DFT results

Task: estimate the r²SCAN result for HgZnSeTe (space group R3m, No. 160).
Answer: volume per atom 28.9 Å³/atom

Q: What does r²SCAN give for Al7NAs6 (space group R3m, No. 160)?
A: The volume per atom is 21.0 Å³/atom.

Task: estimate the r²SCAN result for KLa2FeO6 (space group R-3).
Answer: volume per atom 14.1 Å³/atom

Task: estimate the MACE-MPA-0 (machine-learned potential) result for LaNi3ZnAl (space group P2/m, No. 10).
Answer: volume per atom 15.8 Å³/atom

Q: What does r²SCAN give for LaAg4In (space group Cmmm)?
A: The volume per atom is 21.9 Å³/atom.

Q: What does r²SCAN+D3(BJ) give for Ca2MgSnN (space group P4/mmm, No. 123)?
A: The volume per atom is 20.9 Å³/atom.

Q: What does MS-PBEl give for IrCuGa4 (space group I422, No. 97)?
A: The volume per atom is 15.3 Å³/atom.

Task: estimate the CHGNet 0.3.0 (machine-learned potential) result for RuNi (space group R-3m, No. 166).
Answer: volume per atom 12.6 Å³/atom

Task: estimate the SevenNet-l3i5 (machine-learned potential) result for ScAg2Si2 (space group I4/mmm).
Answer: volume per atom 17.9 Å³/atom

Q: What does DFT-LDA give for 2H beta-gallium selenide?
A: The volume per atom is 23.4 Å³/atom.
When GaSe (P63/mmc) is measured, the volume is 24.24 Å³/atom (diffraction).

Q: What does PET-OMAD-S (machine-learned potential) give for ScGaAlN3 (space group I4mm, No. 107) (under an applied pressure of 8 GPa)?
A: The volume per atom is 9.4 Å³/atom.

Task: estimate the PBEsol+D3(BJ) result for LiInSb (space group P-3m1).
Answer: volume per atom 25.9 Å³/atom

Q: What does r²SCAN+D4 give for cubic zinc peroxide?
A: The volume per atom is 9.6 Å³/atom.

Q: What does vdW-DF-cx give for Ti6Nb2VZn3 (space group Cmmm, No. 65) (+2.4% isotropic strain within the (001) plane)?
A: The volume per atom is 16.0 Å³/atom.

Task: estimate the PET-OMAD-S (machine-learned potential) result for B3P2Bi (space group P3m1, No. 156).
Answer: volume per atom 14.2 Å³/atom

Task: estimate the GGA-PBEsol result for InPSTe3 (space group P1).
Answer: volume per atom 31.0 Å³/atom